Computed values

When KNaMnCl4 (P21/m) is calculated with HSE, the calculated energy band gap is 5.3 eV. When monoclinic BaF8La2 (#12) is calculated with r2SCAN shifted to the HSE06 gap, the n_∞ is 1.55, the optical permittivity ε_opt is 2.40, the optical constant n at 589 nm is 1.56, the Δn (long-wavelength limit) is 0.016, the birefringence (λ = 589 nm) is 0.017 and the Abbe no. is 87. We ran r²SCAN on triclinic Gd3La5O12 (#1) and found that its E above hull is 14 meV atom⁻¹, its cohesive energy is 6.97 eV per atom and its mass density is 6.49 g/cm³. When hexagonal ErNiP (#194) is calculated with r²SCAN, the G-modulus is 70.6 GPa, the Young's modulus E is 181 GPa, the transverse contraction ratio is 0.28, the mass density is 8.72 g/cm³, the bulk modulus B is 133 GPa and the universal anisotropy index (5G_V/G_R + K_V/K_R − 6) is 0.24. We ran r²SCAN on trigonal B2K3O6Sc (#164) and found that its E above hull is 0.0 meV atom⁻¹, its cohesive energy is 5.67 eV per atom and its mass density is 2.79 g/cm³. When cubic perovskite CsCdF3 (Pm-3m) is calculated with r2SCAN + SOC, the valence-band spin-splitting energy is 0.00 meV, the valence-band spin-splitting coefficient α is 0.00 eV Å, the conduction-band spin splitting is 0.00 meV and the k-linear conduction-band spin-splitting coefficient is 0.00 eV Å. When Hf4VFe5 (P4/mmm) is calculated with r²SCAN, the average Bader volume of Hf is 13.9 Å3, the average Bader volume of V is 11.6 Å3 and the average Bader volume of Fe is 16.8 Å3. We ran r²SCAN on monoclinic K2Np3O12V (#12) and found that its m*_h,b is 1.1 m_e and its hole effective mass along a is 1.9 m_e. We ran r²SCAN on Ru6GaAl5 (Immm) and found that its mean net atomic charge of Ru from Bader analysis is -1.80 e, its mean net atomic charge of Ga from Bader analysis is 0.47 e and its mean net atomic charge of Al from Bader analysis is 2.07 e. We ran r²SCAN on tetragonal NbNi2Ti (#123) and found that its titanium 3d density of states at the Fermi energy per eV per titanium atom is 0.69, its niobium 4d density of states at the Fermi energy per eV per niobium atom is 1.01 and its nickel 3d density of states at the Fermi energy per eV per nickel atom is 0.53. When BeIn2Se4 (I-42m) is calculated with r2SCAN+rVV10, the E_form is -0.8 eV per atom. We ran r2SCAN+rVV10 on BiInSeS2 (P21/m) and found that its C46 is -2.2 GPa. We ran r²SCAN on orthorhombic B3Hf2 (#63) and found that its D(E_F) with spin-orbit interaction is 0.23 per eV per atom and its cohesion energy calculated with SO coupling is 7.08 eV per atom. We ran r²SCAN on trigonal Cu2Ga2MgSc (#164) and found that its lightness (L*) is 75, its CIELAB a* is 6, its CIELAB b* is 2 and its CIELAB chroma C* is 6. We ran r2SCAN+rVV10 on Hg2Br3F (C2/m) and found that its calculated spin-orbit-corrected direct band-gap energy is 2.61 eV. We ran r²SCAN on monoclinic Al9La2Rh3 (#15) and found that its La-site V_zz is 0.78 ×10²¹ V/m², its EFG asymmetry parameter η at the La site is 0.70, its La quadrupolar coupling constant C_Q (absolute value) is 3.87 MHz and its highest nuclear quadrupole resonance frequency of lanthanum is 0.787 MHz. We ran r²SCAN on hexagonal GeN2SiV4 (#187) and found that its net magnetization is 0.0 μB per atom. We ran r²SCAN on ScTiRh (P4/nmm) and found that its G-modulus is 60.5 GPa, its Young's modulus E is 156 GPa, its transverse contraction ratio is 0.29, its mass density is 6.33 g/cm³, its bulk modulus B is 122 GPa and its universal anisotropy index (5G_V/G_R + K_V/K_R − 6) is 0.12. When tetragonal GeO5Sr3 (#140) is calculated with r²SCAN, the electron effective mass is 0.42 m_e. We ran r²SCAN on monoclinic ordered Ta0.5Nb0.5Sb2 (#8) and found that its ρλ along the worst axis is 142 ×10⁻¹⁶ Ω m². When Li2SrTiO4 (P3121) is calculated with r²SCAN, the E above hull is 0.0 meV atom⁻¹, the cohesive energy is 5.55 eV per atom and the mass density is 3.60 g/cm³. When monoclinic Bi2O10Se3 (#15) is calculated with r²SCAN, the C46 is -8.8 GPa. We ran r²SCAN on triclinic Ag7NbS6 (#1) and found that its V/N is 21 A^3/atom. Experiment gives Ag7NbS6 (Pc) a volume of 20.50 Å³/atom (diffraction). We ran r²SCAN on CaLaRhGa (Amm2) and found that its lightness (L*) is 79, its CIELAB a* is 0.00, its CIELAB b* is 3 and its CIELAB chroma C* is 3.